According to DFT-HSE06, SnPd in P63/mmc, no. 194 has a volume per atom of 20.0 Å^3/atom. Experimentally, SnPd (Pnma) has a volume of 18.74 Å³/atom (diffraction).

At the DFT (LDA) level, Au4Sr4As3P in Imm2, no. 44 shows a calculated smallest direct gap of 0.253 eV.

According to DFT (LDA), InSc2N3 in I4/mmm, no. 139 (at 10 GPa) has a calculated E_gap of 0.38 eV.

According to r²SCAN+D3(BJ), BaPtZn in P63/mmc (-1% uniaxial strain along [11-20]) has a DOS within ~0.2 eV of EF of 0.427 states/eV per atom, a total energy per atom referenced to zero strain of 0.378 meV atom⁻¹ and a uniaxial stress σ (positive in tension) of -0.454 GPa.

According to DFT-PBEsol, FeAs2 in Pnnm has an E_f of -0.35 eV per atom. Experiment gives FeAs2 (Pnnm) a formation enthalpy of -44 kJ/mol, or -0.152 eV/atom (orthorhombic).

According to DFT-PBEsol, Ge5C in P21, no. 4 (remark: without LO-TO splitting) has a highest-frequency Γ mode without LO–TO splitting of 571 cm-1.

According to MACE-MPA-0+D3(BJ) (machine-learned potential), SnIn2TeO8 in Cmmm, no. 65 (at 4 GPa) (remark: without LO-TO splitting) has a highest-frequency Γ mode without LO–TO splitting of 746 cm-1.

According to DFT-PBEsol, YPb2 in Cmcm has a wavenumber of the lowest-lying optical phonon at the Brillouin zone centre (negative if imaginary) of 36.50 cm-1.